First-principles data

HSE03 run on orthorhombic VTaO4 (Cmc2_1, No. 36) finished: theoretical Eg^dir = 3.263 eV, maximum local spin moment = 1.528 μB
vdW-DF-cx run on trigonal ordered Sn0.25Si0.75C (P3m1, No. 156), +3% (0001) biaxial strain, out-of-plane dimension fixed finished: theoretical bandgap = 1.2 eV
optB88-vdW run on hexagonal ordered Mo0.5W0.5N (P-6m2, No. 187), (0001) in-plane biaxial strain of +2% finished: density of states within about 0.2 eV of the Fermi energy = 0.550 states/eV per atom
r2SCAN meta-GGA run on monoclinic WPtTe4 (Cm, No. 8) (remark: doubtful: it includes the strain energy of another functional's geometry) finished: heat of formation = -0.1 eV atom⁻¹
DFT (PBE) run on orthorhombic ordered GeZr0.5Ti0.5O3 (Amm2, No. 38) finished: minimum optical phonon frequency ω_min at the Γ point (imaginary modes negative) = -184.6 cm⁻¹, average ε∞ = 5.764, polarization-averaged long-wavelength refractive index = 2.401
DFT (PBE) run on orthorhombic PtCo3Si4 (Amm2, No. 38), (010) in-plane biaxial strain of +1% finished: magnetic moment = 0.2 μ_B/atom
HSE06 hybrid DFT run on cubic ZrO2 finished: theoretical bandgap = 5.0 eV [observed: band gap = 5.8 eV (cubic fluorite, indirect)]
DFT (PBE) run on Y9Sc2InN12 (C2/m) finished: cell volume per atom = 14 Å3/atom
DFT (PBEsol) run on rock-salt InN (Fm-3m) (remark: doubtful) finished: density of states within about 0.2 eV of the Fermi energy = 0.015 states/eV per atom
SevenNet-l3i5 (machine-learned potential) run on orthorhombic TiRu3Al6 (Amm2, No. 38), at a pressure of 10 GPa finished: cell volume per atom = 13 Å3/atom
PBE+D3(BJ) run on I-AuBr (I41/amd), +1% biaxial strain in the (110) plane finished: strain energy Es = 0.268 meV/atom, mean in-plane stress (negative in compression) = 0.154 GPa
DFT (PBE) run on MoAl2 (P4/mmm), +0.75% biaxial strain in the (001) plane finished: minimum optical phonon frequency ω_min at the Γ point (imaginary modes negative) = 154.4 cm⁻¹
DFT (PBEsol) run on orthorhombic ordered K0.5Li0.5MnO2 (Pmm2, No. 25) finished: theoretical density = 3.771 g/cm3, mean nearest-neighbour (NN) spacing = 1.980 Å, lattice parameter along the a axis = 2.862 Å, unit-cell parameter b = 4.771 Å, unit cell dimension c = 7.093 Å, average of the 6 shortest interatomic distances from the K site = 2.630 Å
DFT (PBE) run on NbZrTiO6 (P3m1) finished: heat of formation = -2.8 eV atom⁻¹
DFT-LDA run on cubic Na2O (Pn-3m, No. 224), lattice fixed to that of Ag2O (remark: without LO-TO splitting) finished: highest-frequency Γ mode without LO–TO splitting = 613 cm⁻¹
DFT-LDA run on SnGeSi2O8 (Pm) (remark: doubtful: it includes the strain energy of another functional's geometry) finished: heat of formation = -2.5 eV atom⁻¹
PET-MAD-S 1.6 (machine-learned potential) run on orthorhombic GaAl5N6 (Amm2, No. 38) finished: heat of formation = -1.3 eV atom⁻¹
DFT (PBE) run on rhombohedral C3Si (R3m, No. 160) finished: theoretical Eg^dir = 3.094 eV
DFT (PBEsol) run on hexagonal ordered PbS0.25Se0.75 (P-6m2, No. 187) finished: minimum optical phonon frequency ω_min at the Γ point (imaginary modes negative) = 27.73 cm⁻¹
DFT (PBE) run on beta-Sn3N4 (P6_3/m, No. 176) (remark: doubtful: the gap is so narrow that the bands may be inverted) finished: electron effective mass = 0.08 m₀
PET-MAD-S 1.6 (machine-learned potential) run on Sc4CdPb (P-6m2), +3% uniaxial strain along [1-100] finished: strain energy Es = 4.396 meV/atom, uniaxial stress (+ tensile, − compressive) = 1.809 GPa
SevenNet-l3i5 (machine-learned potential) run on trigonal EuSiSb2 (P3m1, No. 156) (remark: doubtful: it relaxed to a cell whose proportions differ from the given one's by over 8%) finished: elastic modulus C44 = 3.36 GPa, Poisson's ratio (Voigt–Reuss–Hill average) = 0.395, longitudinal sound speed in the polycrystalline material = 2.675 km/s, vt (polycrystal) = 1.114 km/s, Debye temperature derived from elastic moduli = 115.2 K
HSE06@PBE run on monoclinic ordered Mg0.25Zn0.75O (Pm, No. 6) finished: theoretical Eg^dir = 3.103 eV [observed: Mg0.25Zn0.75O (alloy, wurtzite, P63mc): band gap = 3.8 eV (film, 300 K, optical absorption)]
DFT (PBEsol) run on monoclinic La3YO6 (Cm, No. 8), (001) in-plane biaxial strain of +2% finished: maximum first-shell Y–neighbour separation r_max = 2.831 Å, strain perpendicular to the (001) plane = -1.037 %